Zr₃SiC₂ (P6₃/mmc) by r²SCAN → B0 176 GPa
AuCu₅Li₆As₂OCl₂ (P4/mmm) by SCAN → B0 53 GPa
V₂Y₂Ge₂C (I4/mmm) by GGA-PBEsol → B0 122 GPa
θ-TaN (P6̄m2), nonmagnetic calculation by r²SCAN → B0 361 GPa [observed: TaN (P-6m2): bulk modulus 351 GPa (powder, in situ high-pressure X-ray diffraction)]
ordered Zr₀.₅Ti₀.₅Mn₂ (R3m) by r²SCAN → B0 73 GPa
ZrSeS (P2₁/m) by r²SCAN+rVV10 → B0 34 GPa
CoMnB (Pnma) by r²SCAN → B0 199 GPa
CrTlTe₂ (Fd3̄m) by r²SCAN+rVV10 → B0 46 GPa
SmTc3B2 (P6/mmm) by r²SCAN → B0 203 GPa
AlBO₃ (C2/c) by r²SCAN → B0 252 GPa [observed: AlBO3 (R-3c): bulk modulus 207.2 GPa (synchrotron powder XRD in a diamond anvil cell at room temperature)]
CuFeSrAs₂ (P3m1) by r²SCAN → B0 66 GPa
Ni12Al11Si (P4/mmm) by r²SCAN → B0 180 GPa